DFT results

1. hexagonal diamond Si (P63/mmc): r2SCAN E − E(diamond structure) 13.08 meV per atom
2. macedonite (PbTiO₃), at 5 GPa: PBEsol c33 154.1 GPa, c44 64.86 GPa, ν_VRH 0.293, longitudinal sound velocity vl (polycrystalline) 5.429 km s⁻¹, polycrystalline shear wave velocity 2.937 km s⁻¹, Debye temperature derived from elastic moduli 427.1 K; vs measured: PbTiO3 (P4mm) at ambient pressure: C44 = 71 GPa (single crystal, Brillouin scattering); PbTiO3 (perovskite, P4mm) at ambient pressure: Poisson's ratio = 0.2 (ceramic, approximate); PbTiO3 (tetragonal, P4mm) at ambient pressure: C33 = 66 GPa; PbTiO3 (P4mm) at ambient pressure: Debye temperature = 337 K (polycrystal, calorimetric, specific heat)
3. RhAl3 (P-6m2): LDA cell volume per atom 14.9 A^3/atom
4. zinc-blende ZnSe, +2% uniaxial deformation along [001], cell otherwise fixed: HSE06@PBE calculated Eg 2.25 eV; vs measured: unstrained ZnSe (zincblende, F-43m): band gap = 2.7 eV (298 K)